Simulation summary

| crystal | space group | case | functional | mean atomic volume [Å³/atom] | measured |
|---|---|---|---|---|---|
| YAl$_3$I$_{12}$ | R3c, No. 161 | - | r2SCAN+rVV10 | 40 | - |
| Hf$_6$Ta$_3$Sn$_4$C$_6$ | R$\bar{3}$m, No. 166 | - | r²SCAN | 16 | - |
| Ba$_3$TiO$_5$ | I4/mcm, No. 140 | - | GGA-PBEsol | 17 | - |
| Sc$_3$Co | Pnma, No. 62 | - | r²SCAN | 20 | - |
| Cu$_5$Hg$_2$BeGe$_2$Te$_{10}$ | I$\bar{4}$, No. 82 | - | r²SCAN | 28 | - |
| SrIr$_2$BeB | Fdd2, No. 43 | - | r²SCAN | 16 | - |
| YNb4Se8 | P63/mmc | - | r2SCAN+rVV10 | 23 | - |
| CoNi2OsRh2IrPt3 | P4mm | - | r²SCAN | 13 | - |
| MgZr2MoN4 | I-4m2 | - | GGA-PBEsol | 11 | - |
| Ag$_2$HgGeSeS$_3$ | Cm, No. 8 | - | HSE | 24 | - |
| GeO$_2$ | I$\bar{4}$2d, No. 122 | - | HSE | 13 | GeO2 (P42/mnm): volume = 9.23 Å³/atom (diffraction) |
| ZnSnSiO5 | P21/m | - | HSE | 13 | - |
| VMo$_6$Se$_8$ | P1, No. 1 | - | r²SCAN | 21 | - |
| Sr7Ru2O12 | Pbam | - | GGA-PBEsol | 15 | - |
| Mg$_3$Ru(SO$_4$)$_4$ | Cmcm, No. 63 | - | HSE | 11 | - |
| RuIn$_2$Sn | P4$_2$/mnm, No. 136 | - | r²SCAN | 22 | - |
| PdTeO$_4$ | Cmmm, No. 65 | - | r²SCAN | 12 | - |
| Ca5Sn2As6 | Pbam | - | r2SCAN+rVV10 | 26 | - |
| Ac$_2$O$_3$ | P$\bar{3}$m1, No. 164 | no spin | r²SCAN | 18 | Ac2O3 (P-3m1): volume = 18.16 Å³/atom (diffraction) |
| CaHfO$_3$ | P4$_2$mc, No. 105 | - | r²SCAN | 13 | - |
| MgTi36InSi16N18 | Pm | - | r²SCAN | 12 | - |
| Cs16Ag7Bi8InBr48 | I4 | - | HSEsol | 36 | - |
| ScHfN2 | R-3m | - | r²SCAN | 11 | - |
| Sc$_2$Nb$_3$Si$_4$ | Cmcm, No. 63 | - | r²SCAN | 16 | - |
| Na2SiP2 | Ibam | - | HSE | 22 | - |
| Ti$_3$RuO$_8$ | Immm, No. 71 | - | r²SCAN | 10 | - |
| SrLaPSe | P4/mmm, No. 123 | - | HSE | 29 | - |
| benitoite-type BaTiGe$_3$O$_9$ | - | - | r²SCAN | 15 | - |
| ZnSnP2 | Cm | - | r²SCAN | 23 | - |
| InSn2(PO4)2F5 | P21/c | - | r²SCAN | 15 | - |
| NdMgGa2 | I41/amd | - | r²SCAN | 22 | - |
| Sc$_2$Hf$_3$CN$_4$ | Cmcm, No. 63 | - | r²SCAN | 12 | - |